First-principles data

## skutterudite LaRu₄P₁₂
r2SCAN results
atomic volume: 15.5 Å3/atom

## rhombohedral TeO₃ (R32)
PBE results
atomic volume: 13.5 Å3/atom
experimental value: TeO3 (R-3c): volume 11.35 Å³/atom (diffraction)

## anhydrite (CaSO₄) (Cmcm)
r2SCAN results
atomic volume: 12.7 Å3/atom
experimental value: volume 12.73 Å³/atom (diffraction)

## monoclinic MnCrSe₂ (C2/m)
r2SCAN results
atomic volume: 19.8 Å3/atom

## tetragonal Cr(SO₄)F (I4̄)
r2SCAN+U results
atomic volume: 10.4 Å3/atom

## perovskite MnTiO₃
r2SCAN+U results
atomic volume: 10.4 Å3/atom
experimental value: MnTiO3 (R-3): volume 10.89 Å³/atom (diffraction)

## cubic TlF (P4̄3m)
r2SCAN+rVV10 results
atomic volume: 20.8 Å3/atom
experimental value: TlF (Pma2): volume 21.63 Å³/atom (diffraction)

## orthorhombic CsNaAuP (Cmcm)
PBE results
atomic volume: 34.6 Å3/atom

## monoclinic Cs₂PbHgCl₆ (C2/m)
r2SCAN+rVV10 results
atomic volume: 30.9 Å3/atom

## orthorhombic MnTaO₃F (Pmn2₁)
r2SCAN+U results
atomic volume: 12.2 Å3/atom

## tetragonal CrTiOsO₆ (P4₂nm)
r2SCAN+U results
atomic volume: 10.5 Å3/atom

## monoclinic CsBaTa₂S₆ (Cm)
PBEsol results
atomic volume: 24.1 Å3/atom

## orthorhombic Cs₂NaBr₃ (Immm)
r2SCAN+rVV10 results
atomic volume: 40.7 Å3/atom

## NaBC5 (Pm), no spin
r2SCAN results
atomic volume: 10.9 Å3/atom

## NaMn4HO4 (I-4)
r2SCAN results
atomic volume: 12.5 Å3/atom

## monoclinic Ba₂Mn₃CoAs₄ (C2/c)
r2SCAN results
atomic volume: 22.8 Å3/atom

## GdNiP (I41md)
r2SCAN results
atomic volume: 17.2 Å3/atom

## wurtzite GaAs (P63mc)
r2SCAN+rVV10 results
atomic volume: 22.5 Å3/atom
experimental value: GaAs (F-43m): volume 22.59 Å³/atom (diffraction)

## hexagonal Na₃P
LAK results
atomic volume: 22.4 Å3/atom
experimental value: volume 23.32 Å³/atom (165 K, diffraction)

## orthorhombic CoO₂H (Pnnm)
r2SCAN results
atomic volume: 6.8 Å3/atom
experimental value: CoO2H (P63/mmc): volume 7.77 Å³/atom (diffraction)

## tetragonal Pd₂Ga (I4/mmm)
r2SCAN results
atomic volume: 14.5 Å3/atom
experimental value: Pd2Ga (Pnma): volume 14.43 Å³/atom (295 K, diffraction)

## tetragonal HfSiTe (P4/nmm)
r2SCAN results
atomic volume: 23.0 Å3/atom
experimental value: volume 21.84 Å³/atom (diffraction)

## triclinic Li₂SrBe(PO₄)₂ (P1̄), without spin polarization
r2SCAN results
atomic volume: 10.3 Å3/atom

## monoclinic Lu₄Fe₃O₁₂ (C2/m)
r2SCAN results
atomic volume: 11.3 Å3/atom